Simulation summary

Calculations on orthorhombic B7InN8 (space group Amm2, No. 38) with PBE0@PBE yield a calculated minimum direct band gap of 2.814 eV.

Calculations on monoclinic ordered Sc0.5Ga0.5N (space group C2/m, No. 12) (+1% equibiaxial strain in (001)) with DFT-LDA yield a calculated minimum direct band gap of 1.252 eV.

Calculations on Cd2SSe (space group P3m1) with r2SCAN meta-GGA yield a calculated minimum direct band gap of 1.098 eV.

Calculations on rock-salt BrTl (space group Fm-3m, No. 225) (under uniaxial strain of -1.2% in the [001] direction) with GW (G0W0@LDA) yield a calculated minimum direct band gap of 3.088 eV. Experimentally, unstrained BrTl (CsCl structure, Pm-3m) has a smallest direct gap of 3.02 eV (4.2 K, X6+ to X6-).

With HSEsol, we obtain for YNbO4 (space group P-4m2) a calculated minimum direct band gap of 3.354 eV. When YNbO4 (monoclinic fergusonite, C2/c) is measured, the band gap is 4.55 eV (powder, UV-vis diffuse reflectance).

Calculations on a sheet of Bi2As2SeTe2S3 (on the lattice of Bi2Sb2SeTe2S3) with PBE0@PBE yield a calculated minimum direct band gap of 1.876 eV.

Calculations on GeSi5N8 (space group Pm) (-1% uniaxial strain along [010]) with GFN1-xTB (tight binding) yield a calculated minimum direct band gap of 4.086 eV.

With HSE03, we obtain for K2NiF4-type Ca2GeO4 (10 GPa) a calculated minimum direct band gap of 5.990 eV.

Calculations on cubic perovskite O3PbTi (Pmmm initial structure) with PBE0 yield a calculated minimum direct band gap of 3.430 eV.

Calculations on Au2PbS3 (space group Cc) with optB86b-vdW yield a calculated minimum direct band gap of 0.336 eV.

Calculations on monoclinic ordered GeS0.125Se0.5Te0.375 (space group Pm, No. 6) with HSE06@PBE yield a calculated minimum direct band gap of 0.882 eV.

With r2SCAN meta-GGA, we obtain for NaAuRe2O8 (space group I-4) a calculated minimum direct band gap of 1.534 eV.

Calculations on HfSiO4 (space group P2) (+4.5% shear strain between [001] and [010]) with HSE06@PBE yield a calculated minimum direct band gap of 6.470 eV.

With DFT (PBEsol), we obtain for tetragonal AsBaFMg (space group P4/nmm, No. 129) a calculated minimum direct band gap of 1.476 eV.

With DFT (PBE), we obtain for sphalerite-type CdSe a calculated minimum direct band gap of 0.502 eV. When it is measured, the band gap is 1.67 eV (zincblende).

Calculations on orthorhombic Mn2S4Sn (space group Cmmm, No. 65) (+1.2% equibiaxial strain in (001)) with r2SCAN meta-GGA yield a calculated minimum direct band gap of 0.815 eV.